Computed values

Crystal; Symmetry; System; Functional; Result; observed
Co3Si2; C2/m; -; r²SCAN; "length of lattice vector a 6.468 Å; b 3.737 Å; c 4.657 Å; density ρ 6.875 g cm⁻³; ⟨d_NN⟩ 2.267 Å; average nearest-neighbor distance around Si (CN = 8) 2.301 Å"; -
C2 Ge3 Si3 Sn2; I-4m2, no. 119; Si-site Ga (Ga_Si) (next to 4 C), 1/15 substitution; r²SCAN; "length of lattice vector a 3.750 Å; c 26.76 Å; mean dopant-site bond length (CN = 4) 2.245 Å; ΔV_atom/V_atom 0.677 %"; -
LaY5N6; C2/m; -; r²SCAN; "length of lattice vector a 6.088 Å; b 10.54 Å; c 6.080 Å; density ρ 6.024 g cm⁻³; ⟨d_NN⟩ 2.429 Å; interaxial angle β in the conventional cell 109.5 degrees"; -
Al6 Ba1 Rh1; P4/mmm, no. 123; Al-site Ga (Ga_Al) (next to 5 Al), 1/24 substitution; r²SCAN; "length of lattice vector a 4.361 Å; c 8.575 Å; mean dopant-site bond length (CN = 5) 2.680 Å; ΔV_atom/V_atom -0.425 %"; -
CaRuO3; Cmcm; -; r²SCAN; "length of lattice vector a 3.146 Å; b 9.683 Å; c 7.263 Å"; a = 3.114, b = 9.826, c = 7.297 Å (300 K, powder X-ray diffraction, on the paper's own axes)
Ag4 Al1; C2/m, no. 12; Ag-site Pd (Pd_Ag), 1/24 substitution; PBEsol; "length of lattice vector a 9.027 Å; b 4.047 Å; c 6.259 Å; mean dopant-site bond length (CN = 12) 2.813 Å; ΔV_atom/V_atom -0.523 %"; -
Co3 Fe2 Ni2; R3m, no. 160; -; r²SCAN; "length of lattice vector a 2.488 Å; c 43.09 Å"; -
Ti2AlC MAX phase; P63/mmc, no. 194; Ti-site Hf (Hf_Ti), 1/16 substitution; r²SCAN; "length of lattice vector a 3.069 Å; c 13.76 Å; mean dopant-site bond length (CN = 3) 2.203 Å; ΔV_atom/V_atom 1.303 %"; -